Sr2La2MgTi3O12 (space group P1) by HSE → calculated bandgap energy 3.66 eV
Sc4SiN3 (space group P63/mmc) by r²SCAN → root-mean-square band velocity at EF 6.28 10⁵ m/s, plasma energy along the a direction 3.95 eV, b-axis plasma frequency 3.95 eV, ωp,c 1.56 eV
monoclinic zinc molybdate by r²SCAN+rVV10 → atomic volume 10.8 Å3/atom [measured: ZnMoO4 (P-1): volume 14.27 Å³/atom (diffraction)]
Sc2C (space group P-3m1), (0001) surface by r²SCAN → vacuum work function 3.77 eV
SrAg2Bi2 (space group P4/nmm), (1 1 2) facet by GGA-PBEsol → surface formation energy 0.51 J/m2
Ca3Ni4Si4 (space group Immm) by GGA-PBEsol → bulk modulus K 99 GPa
AuI2 (space group P-1) by r²SCAN+rVV10 → enthalpy of formation -0.03 eV/atom
SrPtGe (space group P213) by r²SCAN, for the best-conducting or the mean polarisation (remark: above a zero of ε1 at 0.49 eV that is too damped to count) → first plasmon energy Ep (best-conducting or mean polarisation) 12.11 eV
Ta3Ir5 (space group Cmmm) by r²SCAN, intrinsic part, bands filled at 300 K (remark: without its moments) → r2SCAN SHC 213 ħ/e S/cm, r2SCAN spin Hall conductivity with spin polarization parallel to the spin current 102 ħ/e S/cm
AgCuCdSnSe4 (space group I-4) by HSE → calculated bandgap energy 0.60 eV
Ta13W3 (space group Amm2) by r²SCAN+rVV10 → rigidity modulus 69 GPa, E-modulus 188 GPa
CaNdB12 (space group Fm-3m), (100) surface by r²SCAN → surface formation energy 2.61 J/m2
Nb3B4 (space group Immm) by r²SCAN → atomic volume 10.4 Å3/atom [measured: volume 10.97 Å³/atom (diffraction)]
Ba6Ga2O8(O2) (space group I4/m), temperature: 300 by Boltzmann equation in r²SCAN → lattice thermal conductivity (κxx + κyy + κzz)/3 at 300 K in r2SCAN 1.53 W/(m·K), κ_lat along the lowest-conductivity axis (T = 300 K, BTE, r²SCAN) 1.52 W/(m·K), ratio of maximum to minimum directional lattice thermal conductivity at 300 K from the Boltzmann transport equation with the r2SCAN functional 1.01, mean fractional phonon linewidth at T = 300 K from r²SCAN Boltzmann transport calculations 4.00 %, proportion of κL due to wave-like phonon tunnelling at 300 K (Boltzmann equation, r2SCAN) 20.44 %
TiWB2 (space group Amm2) by r²SCAN → total magnetic moment per atom 0.00 Bohr magnetons per atom
Y6WO12 (space group R-3) by HSE → calculated bandgap energy 4.70 eV
HgZn3Te4 (space group I-42m), temperature: 600, bands: hse06, carriers: electrons, doping: 19 by strained cells' levels (r²SCAN, without spin-orbit coupling) → deformation potential constant E1 for electrons 6.7 eV
K2Zn3S4 (space group Ibam) by HSE → minimum vertical separation between the two lowest conduction bands near the CBM (HSE06, up to 5 eV) 0.85 eV
Nd5AsS5 (space group C2/m) by anisotropic Eliashberg theory in r²SCAN → anisotropic Eliashberg Tc (r2SCAN, with any spin-orbit correction) 0.0 K
Mn3Ga2Al (space group P4/mmm), (1 0 0) facet by r²SCAN → surface formation energy 1.64 J/m2
K2Mn3S4 (space group P2/c) by r²SCAN → volumetric mass density 2.92 g/cm^3, formation energy ΔEcp relative to the most competing phases -47 meV per atom, cohesive energy Ec 3.87 eV/atom [measured: K2Mn3S4 (orthorhombic): density 2.83 g/cm³ (single crystal, X-ray)]
Li2CN2 (lithium cyanamide) (space group I4/mmm) by HSE → calculated bandgap energy 4.87 eV
TiNiSb (space group F-43m) by r²SCAN → atomic volume 17.3 Å3/atom [measured: volume 16.92 Å³/atom (diffraction)]
ZnTiNb2O8 (space group P2) by HSE → calculated smallest direct gap 4.26 eV, calculated Eg (with SOC) 4.16 eV
Ni2ScO4 (space group I41/a), (1 0 1) facet by r²SCAN → surface formation energy 1.44 J/m2
Y6Cu11O24 (space group P-1) by Boltzmann equation in r²SCAN+U (remark: without scattering by spins) → κ_lat anisotropy ratio (max/min) at 300 K from BTE calculations using r2SCAN with a Hubbard U correction 1.38, lowest directional κL at 300 K (r2SCAN+U, phonon BTE) 9.78 W/(m·K), average lattice thermal conductivity at 300 K (r2SCAN+U) 11.65 W/(m·K)
alpha-strontium metasilicate by HSE → enthalpy of formation -3.13 eV/atom [measured: formation enthalpy -371.2 kcal/mol (single crystal, 298 K)]
CdTe (cadmium telluride), start: r²SCAN, carriers: holes by G₀W₀@r²SCAN, with spin-orbit coupling where it matters, averaged at 300 K, over all directions → direction-averaged hole mass from G0W0 0.53 mₑ [measured: hole mass 0.63 m_e]
DyO(NO3) (space group Aem2) by HSE → atomic volume 14.0 Å3/atom
Cr2B3 (space group Cmcm) by r²SCAN → total magnetic moment per atom 0.00 Bohr magnetons per atom
Na7Cd5 (space group C2/m), (20-1) surface by r²SCAN+rVV10 → surface formation energy 0.41 J/m2
CdInSbTe (space group R3m) by r²SCAN's bands fitted to HSE06's (with spin-orbit coupling) → Eg of the adopted band structure in HSE06 with spin-orbit interaction 0.54 eV